Within PBE+D3(BJ), BiSb3S2Te4 in Cm (uniaxial [100] strain of +0.8%) (remark: doubtful: the gap is so narrow that the bands may be crossed or inverted) is found to have a computed minimum direct energy gap of 0.140 eV.
Within GGA-PBEsol, lanthanum oxyselenide in P-3m1 (uniaxial [0001] strain of +1%) is found to have a computed minimum direct energy gap of 2.419 eV.
HInO2 in Pmn2_1 ((001) biaxial strain, ε = -3.6%) was studied in PBE0@PBE, where its computed minimum direct energy gap equals 4.148 eV. In the lab, HInO2 (Pmn21) shows an optical gap of 3.7 eV (at an unstated temperature, by diffuse reflectance, on a powder).
disilicon hexabromide in C2/m (+3.38% [100]/[010] shear strain) was studied in LDA, where its computed minimum direct energy gap equals 3.817 eV.
LuTaO4 in Pc was studied in MS2, where its computed minimum direct energy gap equals 3.831 eV.
Within revTPSS, YScSi2O7 in C2/m is found to have a computed minimum direct energy gap of 4.753 eV.
ZrSn3S8 in R-3m (uniaxial [0001] strain of -1%) was studied in RPBE, where its computed minimum direct energy gap equals 0.724 eV.
Within vdW-DF-C09, 24R-carborundum is found to have a computed minimum direct energy gap of 2.776 eV. In the lab, SiC (cubic, F-43m) shows a smallest direct gap of 6.0 eV (300 K).
Within HSE06, YScGaN3 in P3m1 is found to have a computed minimum direct energy gap of 2.888 eV.
Within LDA, Zn6STe5 in Cm is found to have a computed minimum direct energy gap of 0.592 eV.
caesium bismuth bromide perovskite (+4.5% uniaxial deformation along [1-100], cell otherwise fixed) was studied in HSE06@PBE, where its computed minimum direct energy gap equals 3.175 eV. Measurements on unstrained Cs3Bi2Br9 (P-3m1) find a band gap of 2.5 eV.
Ga2AlAs2Sb in Cm was studied in HSE06@PBE, where its computed minimum direct energy gap equals 0.698 eV.
InSe in Pnnm (on the lattice of InS) was studied in SCAN, where its computed minimum direct energy gap equals 1.461 eV. Experiment gives unstrained InSe (hexagonal layered) a smallest direct gap of 1.4 eV.
ordered Mg0.25Zn0.75Se in Pm was studied in mBJ, where its computed minimum direct energy gap equals 3.022 eV.
Within PBE0@PBE, a two-dimensional crystal of WMoS3Se (-1.6% in-plane uniaxial strain perpendicular to the shortest lattice vector) is found to have a computed minimum direct energy gap of 2.945 eV.
Within GGA-PBEsol, rock-salt rubidium hydride ((001) biaxial strain, ε = +1.5%) is found to have a computed minimum direct energy gap of 2.705 eV. In the lab, unstrained RbH (Fm-3m) shows an optical gap of 4.91 eV (at an unstated temperature, by optical transmission).